Calculated properties

| compound | symmetry | case | method | calculated smallest direct gap [eV] | expt. |
|---|---|---|---|---|---|
| cubic AsGa | - | (110) face, 4.0 Å film | HSEsol | 2.468 | bulk AsGa (zincblende, F-43m): band gap = 1.42 eV (297 K, earlier measurement quoted from literature) |
| AuInTe2 | R3m | (11-20) surface, 6.9 Å film | PBE | 0.526 | - |
| AsGaInSb | R3m, #160 | (11$\bar{2}$0) face, 6.6 Å film | LDA | 0.456 | - |
| alpha-cristobalite O$_{2}$Si | - | (001) face, 7.1 Å film | HSE06@PBE | 5.373 | bulk O2Si (P42/mnm): optical gap = 8.75 eV (single crystal, 290 K, optical absorption threshold) |
| zinc-blende CdSe | F-43m | (110) surface, 8.6 Å film | HSE06 | 2.322 | bulk CdSe (sphalerite, F-43m): band gap = 1.7 eV (300 K, direct) |
| indium aluminum nitride InAl$_{3}$N$_{4}$ | P3m1, #156 | - | HSE06@PBE | 2.571 | - |
| SeTeZn$_{2}$ | R3m, #160 | - | PBE0@PBE | 1.986 | ZnSe0.5Te0.5 (alloy, F-43m): band gap = 2.12 eV |
| NaAuO2 | C2/m | (100) surface, 11.9 Å film | PBE0@PBE | 3.833 | - |
| GeO$_{4}$Sn$_{3}$ | P2$_{1}$, #4 | freestanding sheet, 2 layers | PBE0@PBE | 3.366 | - |
| wurtzite GeSi | - | - | r²SCAN | 0.761 | - |
| indium gallium telluride InGa$_{5}$Te$_{6}$ | Cm, #8 | freestanding sheet, 1 layer | HSE06 | 2.031 | - |
| MgLa2TiO6 | P21/c | (010) surface, 11.1 Å film | LDA | 2.981 | - |